r²SCAN+D3(BJ) predicts that moschelite (mercury(I) iodide) (remark: without LO-TO splitting) has a highest phonon wavenumber at q = 0 (without LO–TO splitting) of 185 cm^-1. Measurements on HgI (I4/mmm) find a highest zone-centre phonon of 194 cm⁻¹ (Raman and infrared spectroscopy).